Compound; Symmetry; System; Method; Remark; Result; lab value
HfNbCSn; P-3m1; (11-20) surface, 4.9 Å film; SG4; -; mean density of states in a window of roughly ±0.2 eV centred on EF 0.710 states/eV per atom; -
Ca₃Co₄Ga₂; C2/m, #12; (010) facet, 4.1 Å thick layer; DFT-PBEsol; -; "mean density of states in a window of roughly ±0.2 eV centred on EF 1.010 states/eV per atom; spin polarization near EF -47.27 %; largest local spin magnetic moment μ_spin 1.382 μB"; -
Ca3Mg3In2Ga; P-62m; (10-10) surface, 6.9 Å film; HSE12; doubtful; mean density of states in a window of roughly ±0.2 eV centred on EF 0.603 states/eV per atom; -
Rh2NiGa3; P4/mmm; (110) surface, 8.5 Å film; HSE12+SOC; -; mean density of states in a window of roughly ±0.2 eV centred on EF 0.225 states/eV per atom; -
Sc2SbTe; R3m; (11-20) surface, 6.0 Å film; DFT (LDA); -; mean density of states in a window of roughly ±0.2 eV centred on EF 0.735 states/eV per atom; -
Ca₃Pd₂Ag; P4/mmm, #123; (110) facet, 7.5 Å thick layer; DFT-PBEsol; doubtful; mean density of states in a window of roughly ±0.2 eV centred on EF 0.354 states/eV per atom; -
Ni4S; P-421c; (001) surface, 5.0 Å film; MS1; -; mean density of states in a window of roughly ±0.2 eV centred on EF 1.046 states/eV per atom; -
W₅Mo₃; P4/mmm, #123; (110) facet, 11.1 Å thick layer; WC; doubtful; mean density of states in a window of roughly ±0.2 eV centred on EF 0.774 states/eV per atom; -
CeAl; Cmcm, #63; -; BEEF-vdW; -; "mean density of states in a window of roughly ±0.2 eV centred on EF 2.365 states/eV per atom; spin polarization near EF 62.04 %; largest local spin magnetic moment μ_spin 0.779 μB"; ordered moment = 1.72 μB (polycrystal, for Ce, neutron scattering)
Ca3PdZn8; C2/m; (100) surface, 4.4 Å film; DFT-PBEsol; -; mean density of states in a window of roughly ±0.2 eV centred on EF 0.601 states/eV per atom; -
tungsten dioxide; Fm3̄m, #225; (110) facet, 6.9 Å thick layer; r2SCAN+rVV10; -; mean density of states in a window of roughly ±0.2 eV centred on EF 0.648 states/eV per atom; -
Ti₄C₂GeSn; P6̄m2, #187; (112̄0) facet, 4.7 Å thick layer; DFT (r2SCAN); -; mean density of states in a window of roughly ±0.2 eV centred on EF 0.492 states/eV per atom; -
Sc2HfGa; P4/mmm; (110) surface, 9.0 Å film; hybrid DFT (HSE06); -; mean density of states in a window of roughly ±0.2 eV centred on EF 0.826 states/eV per atom; -
Nb4Ni; Fmmm; -; vdW-DF-cx; -; mean density of states in a window of roughly ±0.2 eV centred on EF 1.021 states/eV per atom; -
IrCu; P4/nmm, #129; -; r2SCAN+SOC; -; "mean density of states in a window of roughly ±0.2 eV centred on EF 0.688 states/eV per atom; mean magnitude of the group velocity on the Fermi surface 3.275 10⁵ m/s"; -
Hf₂CBi; P6₃/mmc, #194; -; HSE12s; -; mean density of states in a window of roughly ±0.2 eV centred on EF 0.373 states/eV per atom; -